Compound	Space group	Case	Method	Remark	Result	expt.
CaCuAs(11-20) surface	P-6m2	thickness t = 10.2 Å	r²SCAN+rVV10	-	density of states N(E) averaged over approximately EF ± 0.2 eV 0.129 states/eV per atom	-
ordered Mg0.75Zn0.25O	C2/c	substitutional Cu impurity at the Zn site, 1 out of 4	DFT (PBEsol)	doubtful: this method may have relaxed the cell to another structure than the given one	maximum atom-resolved spin moment 0.609 Bohr magnetons	-
Sb6S2Te7	C2/m	-	hybrid DFT (HSE06)	-	calculated direct band gap 0.549 eV	-
Zr3SiO	Cmcm	substitutional Pb impurity at the Zr site (site 2 of 2), doped with 16.7% lead	DFT (r2SCAN)	-	lattice constant a 3.677 Å; cell length b 11.09 Å; unit-cell parameter c 8.483 Å; average distance from the impurity site to the 2 nearest atoms 2.920 Å; relative change in mean atomic volume 4.791 %	-
RhPdZnGa	F-43m	-	PET-MAD-S 1.6 (machine-learned potential)	-	average volume per atom 13.7 Å³/atom	-
MgNi2	Fd-3m	-	PBEsol+DMFT	-	largest local d moment surviving at long times in the paramagnet 0.124 Bohr magnetons; largest instantaneous d-shell magnetic moment 0.963 Bohr magnetons	-
Ga2SiS	I-42d	Ge substituting for Ga, 1 in 20	DFT (r2SCAN)	-	M_tot per cell 1 Bohr magnetons; maximum atom-resolved spin moment 0.213 Bohr magnetons	-
SrBi2O4	C2/m	Zr substituting for Bi (site 2 of 2), 1 in 8	r²SCAN+D3(BJ)	-	M_tot per cell 1 Bohr magnetons	-
MoCrAs4	Cm	-	HSEsol	-	density of states N(E) averaged over approximately EF ± 0.4 eV 0.169 states/eV per atom	-
Au7CdInGa2	C2	-	hybrid DFT (HSE06)	-	average volume per atom 19.1 Å³/atom	-
Co3Cu4	Imm2	-	BLYP	doubtful: it includes the strain energy of another functional's geometry	ΔHf 0.15 eV atom⁻¹	-
vacancy-ordered double perovskite Cs2TeCl6	-	-	DFT (PBEsol)	-	average volume per atom 31.0 Å³/atom	volume 31.69 Å³/atom (diffraction)